Computed values

At the PET-OMAD-S (machine-learned potential) level, cubic LaAlO3 (space group Pm-3m) shows a V/N of 11 Å³ per atom. As measured, it has a volume of 11.11 Å³/atom (diffraction).
According to DFT-PBE, Mn$_2$AlB$_2$ MAB phase (uniaxial [100] strain of -1.6%) has a V/N of 9 Å³ per atom. When unstrained Mn2AlB2 (Cmmm) is measured, the volume is 9.35 Å³/atom (diffraction).
According to DFT-r2SCAN, alpha-Sn (space group Fd-3m) (+0.75% biaxial strain in the (001) plane) has a V/N of 36 Å³ per atom. In the lab, unstrained Sn (Fd-3m) shows a volume of 34.19 Å³/atom (diffraction).
According to CHGNet 0.3.0 (machine-learned potential), cubic CsCaBr$_3$ has a V/N of 39 Å³ per atom.
At the SevenNet-0 (machine-learned potential) level, NaMo$_3$Se$_3$ (space group P6$_3$/m) (biaxial ε$_∥$ = -0.5%, (11$\bar{2}$0) plane) shows a V/N of 22 Å³ per atom.
According to DFT-PBEsol, GdTaO$_4$ (space group P2/c) (biaxial ε$_∥$ = +1%, (001) plane) has a V/N of 13 Å³ per atom. In the lab, unstrained GdTaO4 (P2/c) shows a volume of 12.61 Å³/atom (diffraction).
According to SevenNet-0 (machine-learned potential), MoNbTi$_2$O$_8$ (space group C2/m) (biaxial ε$_∥$ = -3%, (010) plane) has a V/N of 11 Å³ per atom.
At the DFT-r2SCAN level, In$_3$Te$_2$S (space group P$\bar{3}$m1) (biaxial ε$_∥$ = +1.5%, (0001) plane) shows a V/N of 28 Å³ per atom.
According to PET-OMAD-S (machine-learned potential), Ba$_2$HgH$_6$ (space group I4/mmm) has a V/N of 14 Å³ per atom.
According to DFT-PBEsol, B20 RuSi (at 1.5 GPa) has a V/N of 13 Å³ per atom.
At the PET-MAD-S 1.6 (machine-learned potential) level, Hf$_3$Zr$_3$CN$_5$ (space group P2/m) shows a V/N of 12 Å³ per atom.
According to DFT-PBE, orthorhombic YNiO$_3$ has a V/N of 11 Å³ per atom.
At the MACE-MPA-0 (machine-learned potential) level, In$_5$PAs$_4$ (space group R3m) shows a V/N of 29 Å³ per atom.
At the PET-OMat-S (machine-learned potential) level, Ta2NbWO8 (space group C2/m) (+2.4% biaxial strain in the (001) plane) (remark: doubtful: it relaxed to a cell whose proportions differ from the given one's by over 8%) shows a V/N of 13 Å³ per atom.
According to EAM (force field), bcc W (biaxial ε$_∥$ = -0.5%, (110) plane) has a V/N of 15 Å³ per atom. As measured, unstrained W (Im-3m) has a volume of 15.85 Å³/atom (diffraction).
At the PET-OMat-S+D3(BJ) (machine-learned potential) level, GeSi$_3$O$_8$ (space group C2) (biaxial ε$_∥$ = +1%, (100) plane) shows a V/N of 14 Å³ per atom.
According to PBE+D3(BJ), TaMoS$_2$Se$_2$ (space group P3m1) has a V/N of 19 Å³ per atom.
At the PET-OMAD-S+D3(BJ) (machine-learned potential) level, Na3VAs2Cl2 (space group Fmm2) (at 1 GPa) shows a V/N of 21 Å³ per atom.
According to MACE-MPA-0+D3(BJ) (machine-learned potential), NaMnO$_2$ (space group P$\bar{1}$) has a V/N of 11 Å³ per atom. In the lab, NaMnO2 (C2/m) shows a volume of 10.70 Å³/atom (diffraction).
According to DFT-PBE, In$_2$NP (space group R3m) has a V/N of 21 Å³ per atom.
According to SevenNet-l3i5 (machine-learned potential), SrAl$_2$SnO$_6$ (space group P4/mmm) has a V/N of 11 Å³ per atom.
According to rev-vdW-DF2, SnO (space group Cmce) (initial space group Cmc21) has a V/N of 18 Å³ per atom. In experiments on SnO (P4/nmm), the volume is 18.13 Å³/atom (296 K, diffraction).
At the PET-OMat-S (machine-learned potential) level, CsMnCl$_3$ (space group R$\bar{3}$m) (uniaxial [1$\bar{1}$00] strain of +1.5%) (remark: not the ground state) shows a V/N of 29 Å³ per atom. As measured, unstrained CsMnCl3 (R-3m) has a volume of 27.94 Å³/atom (diffraction).
According to PET-OMat-S (machine-learned potential), NaOH (space group R3m) has a V/N of 11 Å³ per atom. Experimentally, NaOH (P21/m) has a volume of 10.98 Å³/atom (diffraction).
At the MACE-MPA-0 (machine-learned potential) level, t-ZrO$_2$ (uniaxial [001] strain of +2.4%) shows a V/N of 12 Å³ per atom. Experiment gives unstrained ZrO2 (P42/nmc) a volume of 11.16 Å³/atom (diffraction).
At the SevenNet-0 (machine-learned potential) level, Sr$_2$HfTaO$_6$ (space group P4/mmm) shows a V/N of 14 Å³ per atom.
According to DFT-r2SCAN, CuAl5S8 (space group F-43m) has a V/N of 18 Å³ per atom.
At the DFT-PBEsol level, PdPt2Co3O6 (space group C2/m) (+1.2% biaxial strain in the (001) plane) shows a V/N of 10 Å³ per atom.
According to DFT-r2SCAN, CuBiSe$_2$ (space group R$\bar{3}$m) has a V/N of 22 Å³ per atom.
At the DFT-PBEsol level, NaLaTi$_2$O$_6$ (space group P4/mmm) shows a V/N of 12 Å³ per atom.
At the DFT-PBEsol level, Cs$_2$Sn$_2$Cl$_3$Br$_3$ (space group P$\bar{4}$m2) shows a V/N of 36 Å³ per atom.
According to DFT-r2SCAN, Au$_5$Cu$_3$Sn$_8$ (space group C2/m) (biaxial ε$_∥$ = -0.75%, (001) plane) has a V/N of 21 Å³ per atom.